DFT results

We ran r²SCAN+rVV10 on BaAg2Sb2 in C2/m and found that its density is 7.36 g/cm³, its cohesive energy is 3.41 eV/atom and its states at Fermi level is 0.169 per eV per atom.
When LaAg2In (Fm-3m) is measured, the volume is 22.90 Å³/atom (diffraction). When LaAg2In in Fm-3m is calculated with r²SCAN+rVV10, the volume is 22.9 Å³ per atom.
Measurements on NaSi2N3 (Cmc21) find a volume of 10.59 Å³/atom (293 K, diffraction). We ran r²SCAN+rVV10 on NaSi2N3 in Cmc2_1 and found that its volume is 10.5 Å³ per atom.
When KMgP in P4/nmm is calculated with r²SCAN+rVV10, the static permittivity behind the polarons is 10.0.
We ran DFT-HSE06 on Ca6La6O3(BO3)8 in P-62m and found that its calculated band gap is 6.13 eV.
We ran DFT-HSE06 on KNaAu2H6 in I-4m2 and found that its calculated least direct gap is 1.73 eV.
We ran DFT-HSE06 on PO2 in R3 (non-spin-polarized) and found that its volume is 16.9 Å³ per atom.
We ran r²SCAN+rVV10, from the Fermi surface on PdH in P6_3/mmc and found that its mean plasma frequency is 6.73 eV.
When KBaBi in Pnma is calculated with a calculation of effective masses (r²SCAN on HSE06+D3's structure, without spin-orbit coupling), the mean hole mass is 0.41 mₑ, the density-of-states mass of the electrons is 0.47 mₑ, the electron mass in the lightest direction is 0.20 mₑ, the electron mass in the heaviest direction is 1.11 mₑ, the electrons' distance to the next band at their edge is 0.07 eV and the density-of-states mass of the holes is 0.63 mₑ.
When MgBr2 in P-3m1 is calculated with optB86b-vdW, the volume is 26.7 Å³ per atom.
When NaSbBr2F2 in P-1 is calculated with DD-r²SCANH with spin-orbit coupling, the excess of the least direct gap over the band gap by DD-r2SCANH is 0.06 eV.
When montroydite (HgO) in Pnma is calculated with DFT-r2SCAN, the density-of-states mass of the electrons is 2.61 mₑ, the electron mass in the lightest direction is 0.59 mₑ, the electron mass in the heaviest direction is 3.67 mₑ, the electrons' distance to the next band at their edge is 1.72 eV, the density-of-states mass of the holes is 4.76 mₑ and the hole mass in the lightest direction is 0.78 mₑ.
We ran DFT-r2SCAN on ThPt in Cmcm and found that its phonon-limited resistivity at 300 K is 14.8 μΩ cm.
We ran phonons alone in r²SCAN, at 300 K on ScHfAsTe2 in R3m and found that its mean free path of electrons at 300 K in r2SCAN is 7.1 nm.
When Sc3AsO6 in P-3 is calculated with r²SCAN+D4, the formation energy is -3.22 eV per atom.
When TiOF in P4/mmm is calculated with r²SCAN+rVV10, from the optical spectrum, the plasma energy of the free electrons is 4.92 eV.